Simulation summary

Crystal & Space group & Case & Method & Remark & Result & lab value \\
\hline
Au$_3$Sb$_2$Sn & Cmmm, #65 & - & DFT (PBEsol) & - & mass density 11.96 g/cm3; average distance from each atom to its closest neighbor 2.786 Å; unit-cell parameter a 5.379 Å; cell length b 8.834 Å; cell length c 5.571 Å; average distance from the Sb site to its 9 nearest neighbors 3.083 Å & - \\
ScLaO$_3$ & C2/m, #12 & under 9 GPa pressure & DFT (PBE) & doubtful & direction-averaged hole mass m$_h$ (harmonic mean) 2.507 m_e & - \\
SnZrSe$_4$ & - & ultrathin sheet, +1% uniaxial strain along the shortest lattice vector & DFT (PBE) & - & WF 5.81 eV & - \\
Hf3P2S3 & P-62m & - & revPBE & - & volume per atom 19.8 Å^3/atom & - \\
ordered Sn$_{0.75}$Si$_{0.25}$O$_2$ & R$\bar{3}$, #148 & uniaxial [11$\bar{2}$0] strain of +1% & vdW-DF-cx & doubtful & direction-averaged hole mass m$_h$ (harmonic mean) 2.139 m_e & - \\
InHf & Pm$\bar{3}$m, #221 & - & vdW-DF-cx & - & volume per atom 21.4 Å^3/atom & - \\
In$_5$BN$_6$ & P31m, #157 & - & r2SCAN meta-GGA & - & single-crystal elastic constant C13 104.0 GPa; single-crystal elastic constant C33 285.9 GPa; single-crystal elastic constant C44 66.61 GPa; ν (Hill average) 0.307; v$_L$ (polycrystal) 6.119 km s⁻¹; transverse wave speed c$_T$ in a polycrystalline solid 3.229 km s⁻¹ & - \\
Ge$_6$Si$_5$C & P3m1, #156 & -1.6% isotropic strain within the (11$\bar{2}$0) plane & SevenNet-0 (machine-learned potential) & - & volume per atom 20.0 Å^3/atom & - \\
NaTl-type InLi & - & - & DFT-LDA & - & DOS near E$_F$ (about ±0.2 eV) 0.175 states/eV per atom; mean magnitude of the group velocity on the Fermi surface 6.150 10⁵ m/s & - \\
ordered W$_{0.75}$Mo$_{0.25}$O$_3$ & Pmm2, #25 & uniaxially strained by +2.4% along [010], zero transverse strain & PBE0@PBE & - & calculated band-gap energy 2.56 eV & - \\
ordered SnZr$_{0.5}$Ti$_{0.5}$O$_3$ & Pmm2, #25 & - & DFT-LDA & - & formation energy -2.65 eV atom⁻¹ & - \\
In$_2$AuCuAg$_4$ & Pmm2, #25 & fixed Ag$_4$CuNiIn$_2$ cell & DFT (PBE) & - & DOS near E$_F$ (about ±0.2 eV) 0.307 states/eV per atom & - \\
Pb2ZnI6 & P3m1 & - & PBE+D3(BJ) & - & formation energy -0.85 eV atom⁻¹ & - \\
ordered In$_{0.4}$Ga$_{0.6}$P & C2, #5 & - & GFN1-xTB (tight binding) & - & compression modulus 72 GPa & - \\
Co$_3$RuSi$_4$ & R3, #146 & - & SevenNet-l3i5 (machine-learned potential) & - & formation energy -0.59 eV atom⁻¹ & - \\
bromellite (BeO) & - & uniaxially strained by +1.6% along [0001], zero transverse strain & r2SCAN meta-GGA & - & calculated minimum direct energy gap 8.311 eV & unstrained BeO (wurtzite, P63mc): band gap = 10.6 eV \\
TlCl & Fm$\bar{3}$m, #225 & - & DFT (PBE) & - & compression modulus 19 GPa & TlCl (Pm-3m): bulk modulus = 23.8 GPa \\
FeS & - & ultrathin sheet, in-plane uniaxial ε = +0.75%, ⊥ shortest lattice translation & DFT (PBEsol) & - & WF 4.88 eV & - \\
BiSbTe3 & P2/m & +1% uniaxial strain along [010] & PBE+D3(BJ) & - & distance from Te to its farthest first-shell neighbor 3.216 Å; mean lateral strain ε$_{lat}$ -0.335 % & - \\
ZrSnGeSi3N8 & R3m & +1.2% uniaxial strain along [0001] & DFT (PBEsol) & - & electron effective mass 0.20 m_e & - \\
Mn$_3$NiLi$_2$O$_8$ & R$\bar{3}$m, #166 & +0.5% isotropic strain within the (0001) plane & r2SCAN meta-GGA & not the ground state & net magnetization 0.79 μ_B/atom & unstrained LiNi0.5Mn1.5O4 (cation-ordered cubic spinel, P4332): saturation moment per atom = 0.4571 μB (powder, 2 K, VSM magnetization isotherm) \\
In$_3$Ag$_3$Al$_2$ & P$\bar{6}$m2, #187 & - & DFT (PBE) & - & volume per atom 21.3 Å^3/atom & - \\
BiKO$_3$ & Pm$\bar{3}$m, #221 & fixed KNbO$_3$ cell & rSCAN & doubtful & DOS near E$_F$ (about ±0.2 eV) 0.150 states/eV per atom & - \\
NbGa3 & I4/mmm & at 5 GPa & DFT (PBEsol) & - & calculated band-gap energy 0.00 eV & - \\